Calculated properties

Crystal & Space group & Case & Functional & Remark & Result & measured \\
\hline
bct elemental tin & #139 & relaxed from I4/mmm & DFT-PBE & - & atomic volume 28 Å³/atom & volume 29.51 Å³/atom (diffraction) \\
orthorhombic GeSi$_{7}$ & #35 & at 3 GPa & DFT-PBE & without LO-TO splitting & ω$_{max}$(Γ) 535 cm⁻¹ & - \\
hexagonal Na$_{2}$Sr$_{2}$CS & #174 & uniaxial strain ε = +3% along [0001] & HSE03 & - & calculated energy gap 0.5 eV & - \\
In2GaAlO6 & Cm & - & DFT-r2SCAN & - & average electron effective mass 0.25 m_0 & - \\
monoclinic Ge$_{2}$SiN$_{4}$ & #9 & uniaxial strain ε = -1% along [010] & DFT-r2SCAN & - & a 6.757 angstrom; cell parameter along the b axis 9.352 angstrom; lattice constant c 5.788 angstrom; volumetric mass density 5.121 g/cm³; average nearest-neighbor distance 1.776 angstrom; minimum first-shell coordination distance d$_{min}$ of N 1.736 angstrom & - \\
W2Mo2Te5SSe2 & Cm & -1.2% biaxial strain in the (100) plane & rVV10 & - & atomic volume 24 Å³/atom & - \\
tetragonal AuPt & #123 & - & DFT-PBEsol & - & N(E) within ~0.2 eV of E$_{F}$ 0.810 states/eV per atom; average Fermi velocity 4.981 10⁵ m/s; shear modulus (VRH average) 39.97 GPa; E$_{Hill}$ 113.3 GPa; elastic modulus C$_{11}$ 316.3 GPa; elastic modulus C$_{12}$ 173.3 GPa & - \\
tetragonal NaAgO & #139 & uniaxial strain ε = -2% along [001] & PET-MAD-S 1.6 (machine-learned potential) & - & E$_{strain}$ 1.808 meV per atom; uniaxial stress σ (positive in tension) -1.750 GPa & - \\